DFT results

HSE06 gives Cu3TaTe2S2 in Cmm2, No. 35 a calculated band gap of 1.94 eV.
As measured, SbSiTe3 (R-3) has a band gap of 0.6 eV (powder, optical absorption edge). DD-r2SCANH with spin-orbit coupling predicts that SbSiTe3 in R-3 has a calculated band gap of 0.89 eV.
HSE06 gives Sr7NiRh8Te8O48 in P1 a calculated band gap of 1.67 eV.
r2SCAN-L predicts that W2Si in Fddd, No. 70 has a calculated band gap of 0.00 eV.
HSE06 predicts that Al7CrTa16O48 in Fmmm has a calculated band gap of 1.24 eV.
HSE06 gives Bi3SbS6 in P2_1/m, No. 11 a calculated band gap of 1.53 eV.
HSE06 gives WMoO6 in Amm2, No. 38 a calculated band gap of 2.94 eV.
HSE06 predicts that Sr6P3N in R-3, No. 148 has a calculated band gap of 1.58 eV.
r2SCAN+rVV10 predicts that CrP2O7 in P2_1, No. 4 has a calculated band gap of 0.45 eV.
r2SCAN predicts that CaAg2Al3 in P6/mmm, No. 191 has a calculated band gap of 0.00 eV.
HSE06 predicts that Ba4CaZr5O15 in P4/mmm, No. 123 has a calculated band gap of 4.65 eV.
r2SCAN gives ThAl4C4 in I4/m, No. 87 a calculated band gap of 0.18 eV.
r2SCAN+U gives VSbO5 in Pnma a calculated band gap of 2.22 eV.
r2SCAN predicts that SrCaLa8Si6O26 in P3 has a calculated band gap of 5.20 eV.
G0W0 with spin-orbit coupling gives Ag2CdGeTe4 in I-4 a calculated band gap of 0.59 eV.
HSE06 gives Cu2ZnSiTeS3 in Cm, No. 8 a calculated band gap of 1.88 eV.
HSE06 gives In16Nb15WO48 in P1 a calculated band gap of 0.65 eV.
r2SCAN predicts that orthorhombic perovskite TmNiO3 (remark: 4f levels left out) has a calculated band gap of 0.24 eV.
Experimentally, SrZnSnSe4 (orthorhombic) has a band gap of 2.14 eV. HSE06 gives SrZnSnSe4 in Fdd2, No. 43 a calculated band gap of 2.58 eV.
HSE06 gives K4MgBr6 in R-3c, No. 167 a calculated band gap of 5.39 eV.
As measured, Cu2ZnGeS4 (I-4) has a band gap of 2.11 eV (10 K, optical transmission). r2SCAN predicts that kesterite Cu2ZnGeS4 in I-4, No. 82 has a calculated band gap of 1.02 eV.
HSE06 predicts that Ba24VMo7O48 in P1, No. 1 has a calculated band gap of 2.35 eV.
HSE06 gives Cd2Zn2TeSe3 in C2 a calculated band gap of 1.70 eV.
When CdIn2Se4 (P-42m) is measured, the band gap is 1.55 eV (photocurrent spectral response in a photoelectrochemical cell). r2SCAN predicts that CdIn2Se4 in I-42m, No. 121 has a calculated band gap of 1.24 eV.
r2SCAN predicts that Zr6NiGa2 in P-62m, No. 189 has a calculated band gap of 0.00 eV.
HSE06 gives BaTiN2 in P4/nmm, No. 129 a calculated band gap of 1.80 eV.
HSE06 gives Ca16NiSi7O32 in P1, No. 1 a calculated band gap of 1.72 eV.
HSE06 gives Ba3Ga2O6 in I4/mmm a calculated band gap of 2.42 eV.
HSE06 gives LiB6C in Amm2, No. 38 a calculated band gap of 2.07 eV.
G0W0 with spin-orbit coupling predicts that CsLaCdS3 in Cmcm, No. 63 has a calculated band gap of 4.06 eV.
G0W0 with spin-orbit coupling predicts that Ba2AsS3I in Pnma, No. 62 has a calculated band gap of 4.09 eV.
In the lab, Zn0.75Mg0.25S (alloy, P63mc) shows a band gap of 3.95 eV (film, 300 K, optical transmission). HSE06 gives MgZn3S4 in P-43m, No. 215 a calculated band gap of 3.51 eV.